We ran GGA-PBE on TaNb2C3 (Immm) and found that its formation energy is -0.6 eV atom⁻¹.

We ran PBE+D3 on InGaS2 (P-6m2) (remark: doubtful: it includes the strain energy of another functional's geometry) and found that its formation energy is -0.6 eV atom⁻¹.

When Dy2MnNi2Si5 (Ibam) is calculated with GGA-PBE, the formation energy is -0.7 eV atom⁻¹.

When Ru3Ni2Ge2Si3 (Cmmm) is calculated with LDA (remark: doubtful: it includes the strain energy of another functional's geometry), the formation energy is -0.4 eV atom⁻¹.

When NaAgSe (I4/mmm) is calculated with GGA-PBE, the formation energy is -0.6 eV atom⁻¹.

We ran GGA-PBE on ordered Ti0.25Zr0.75O2 (Pmm2) and found that its formation energy is -3.2 eV atom⁻¹.

When Hf2Cr3CN4 (R-3m) is calculated with SevenNet-l3i5 (machine-learned potential), the formation energy is -0.8 eV atom⁻¹.

We ran optB88-vdW on CsAu2I3 (Cmcm) (remark: doubtful: it includes the strain energy of another functional's geometry) and found that its formation energy is -0.7 eV atom⁻¹.

When TaSiC2 (P3m1) is calculated with r2SCAN+SOC (remark: doubtful: it includes the strain energy of another functional's geometry), the formation energy is -0.1 eV atom⁻¹.

We ran r²SCAN on CuTa2P3F3 (Cm) (remark: doubtful: it includes the strain energy of another functional's geometry) and found that its formation energy is -1.2 eV atom⁻¹.

We ran GGA-PBEsol on CdSiAs2 (Aem2) and found that its formation energy is -0.1 eV atom⁻¹. In the lab, CdSiAs2 (I-42d) shows a formation enthalpy of -74.5 kJ/mol.

We ran GGA-PBEsol on Bi2CoAlO6 (R3) and found that its formation energy is -1.7 eV atom⁻¹.

When CdNiF4 (P4/mmm) is calculated with LDA (remark: not the ground state), the formation energy is -1.8 eV atom⁻¹.

We ran GGA-PBEsol on SnPbSi3Ge5 (P1) and found that its formation energy is 0.1 eV atom⁻¹.

We ran LAK on ordered Mg0.75Zn0.25O (Cmmm) (remark: doubtful: it includes the strain energy of another functional's geometry) and found that its formation energy is -2.7 eV atom⁻¹.

When NiZrP2 (P4/nmm) is calculated with GGA-PBE, the formation energy is -1.0 eV atom⁻¹.

When CaSnHf2O6 (Amm2) is calculated with GGA-PBE, the formation energy is -3.0 eV atom⁻¹.

We ran PET-OMat-S (machine-learned potential) on Ta2TiSi6 (C222) and found that its formation energy is -0.5 eV atom⁻¹.

When ZnSnO2 (Pmm2) is calculated with LDA (remark: doubtful: it includes the strain energy of another functional's geometry), the formation energy is -1.2 eV atom⁻¹.

We ran SevenNet-0 (machine-learned potential) on LiAlO2 (R3m) and found that its formation energy is -2.7 eV atom⁻¹. Experiment gives LiAlO2 (P41212) a formation enthalpy of -1190 kJ/mol (298 K, Kubaschewski's thermochemical tables).

When Ta6CN2 (P312) is calculated with r²SCAN (remark: doubtful: it includes the strain energy of another functional's geometry), the formation energy is -0.9 eV atom⁻¹.

When LiHgC12 (P6/mmm) is calculated with GGA-PBE (remark: doubtful: it relaxed to a cell whose proportions differ from the given one's by over 8%), the formation energy is -0.1 eV atom⁻¹.

When SrTaTe3 (P63/mmc) is calculated with PET-OMat-S (machine-learned potential), the formation energy is -0.7 eV atom⁻¹.

We ran r²SCAN on TiNbCN (P4/mmm) and found that its formation energy is -1.3 eV atom⁻¹.

We ran r²SCAN on LiAg2Tl (I4/mmm) (remark: doubtful: it includes the strain energy of another functional's geometry) and found that its formation energy is -0.1 eV atom⁻¹.

When In6AlP4As3 (R3m) is calculated with GGA-PBEsol, the formation energy is -0.2 eV atom⁻¹.

When Sc2GaN3 (Cm) is calculated with GGA-PBE, the formation energy is -1.3 eV atom⁻¹.

When CdSnO2 (P4mm) is calculated with MACE-MPA-0 (machine-learned potential) (remark: doubtful: it includes the strain energy of another functional's geometry), the formation energy is -1.1 eV atom⁻¹.

When TaIrAl2 (I-4m2) is calculated with vdW-DF-C09 (remark: doubtful: it includes the strain energy of another functional's geometry), the formation energy is -0.4 eV atom⁻¹.

We ran r²SCAN on KNa4AgSb2 (R-3m) (remark: doubtful: it includes the strain energy of another functional's geometry) and found that its formation energy is -0.5 eV atom⁻¹.

We ran PET-OMat-S (machine-learned potential) on Ca3PBi (P-6m2) and found that its formation energy is -0.8 eV atom⁻¹.

We ran GGA-PBE on TiSi2C3 (I-4m2) and found that its formation energy is -0.1 eV atom⁻¹.